DFT results

WMoS4 (space group P-6m2)
functional: r2SCAN, of the electrons alone, at long wavelengths
Δn: 1.372
optical index n: 3.345

(001) AgCuO2 surface (space group P2_1/c, #14)
functional: DFT-r2SCAN
electron work function: 5.50 eV

HfSn(BO3)2 (space group P-1, #2)
functional: DFT-HSE06
calculated VBM–CBM gap: 5.04 eV

Na4PoO5 (space group P-1, #2)
functional: DFT-r2SCAN
m*_DOS,e: 0.52 m_e
density of states effective mass of holes mdh: 18.46 m_e
minimum energy separation to the next conduction band for states near the CBM: 1.18 eV
effective electron mass mn* in the direction of lowest mass: 0.49 m_e
largest principal value of the conduction-band effective mass tensor: 0.63 m_e
energy separation between the CBM and the opposite-spin conduction band edge: 0.00 eV

Li3Ca2NbP4 (space group P-3m1, #164)
functional: DFT-r2SCAN
E_f: -1.05 eV per atom

YAl3O6 (space group C2/c, #15)
functional: DFT-r2SCAN
G: 90 GPa
modulus of elasticity: 230 GPa

CsAu3Ga4 (space group P4/mmm), (001) surface, another cut
functional: r2SCAN+rVV10
γ_surf: 0.56 J m-2

CuAlGeSiAs4 (space group I-4, #82), gap: HSE06, wavelength: 193, thickness: 500
functional: r2SCAN with independent particles and HSE06's gap, at long wavelengths
independent-particle refractive index in the long-wavelength limit: 3.47
static birefringence Δn (IPA): 0.012

Li2MgCrRe2B6P12 (space group Cmc21), (110) surface, no spin
functional: DFT-r2SCAN
ionization potential: 5.12 eV

Y2HfS5 (space group Pnma, #62)
functional: r2SCAN+rVV10
volume: 20.0 Å³/atom
observed: volume = 19.96 Å³/atom (diffraction)

CaAlZr6N8 (space group R3m, #160)
functional: DFT-r2SCAN
E_f: -1.83 eV per atom

Ba4CaSnNb2O12 (space group R-3m, #166)
functional: DFT-r2SCAN
G: 79 GPa
modulus of elasticity: 199 GPa